First-principles data

FeGa<sub>2</sub>Te<sub>4</sub> (P-42m, no. 111) / PBEsol (remark: not the ground state) / average volume per atom 29 A^3/atom
copper indium telluride (I-42d, no. 122) / r²SCAN / average volume per atom 30 A^3/atom; vs lab value: volume 29.33 Å³/atom (diffraction)
LaRhSn3 (I4mm) / r2SCAN+rVV10+SOC / average volume per atom 25 A^3/atom
NaAg<sub>2</sub>AuS<sub>2</sub> (C2/m, no. 12) / HSE12 / average volume per atom 28 A^3/atom
CuSnCl6 (R-3) / r²SCAN / average volume per atom 23 A^3/atom
NbSSe (P3m1, no. 156) / r2SCAN+D3(BJ) / average volume per atom 21 A^3/atom
Cd<sub>3</sub>HgS<sub>2</sub>Te<sub>2</sub> (P3m1, no. 156), -1% uniaxial strain parallel to [0001] / MACE-MPA-0 (machine-learned potential) / average volume per atom 31 A^3/atom
delafossite ScCuO2 (R-3m), -1.2% uniaxial strain along [0001] / PET-MAD-S 1.6 (machine-learned potential) / average volume per atom 13 A^3/atom; vs lab value: unstrained ScCuO2 (R-3m): volume 12.75 Å³/atom (diffraction)
MgCdPd3Si (R3m) / PBEsol / average volume per atom 16 A^3/atom
MoNb<sub>5</sub>N<sub>6</sub> (P-62m, no. 189) / r²SCAN / average volume per atom 11 A^3/atom
ordered Cd<sub>0.25</sub>Zn<sub>0.75</sub>Te (Amm2, no. 38) / PBEsol / average volume per atom 29 A^3/atom
Ir2PtNi (Pmmm) / PBEsol / average volume per atom 13 A^3/atom
SbSBr (C2/m), at 4 GPa / vdW-DF2 / average volume per atom 27 A^3/atom; vs lab value: SbSBr (Pnma) at ambient pressure: volume 26.75 Å³/atom (diffraction)
ordered Hg<sub>0.25</sub>Zn<sub>0.75</sub>S (Cm, no. 8), at 1 GPa / r2SCAN+D3(BJ)-ATM / average volume per atom 21 A^3/atom
MgGa<sub>2</sub>Ge<sub>2</sub> (I4/mmm, no. 139) / r2SCAN+SOC / average volume per atom 20 A^3/atom
Ti<sub>2</sub>Ru<sub>3</sub>PtAl<sub>2</sub> (P4/mmm, no. 123) / PBEsol / average volume per atom 14 A^3/atom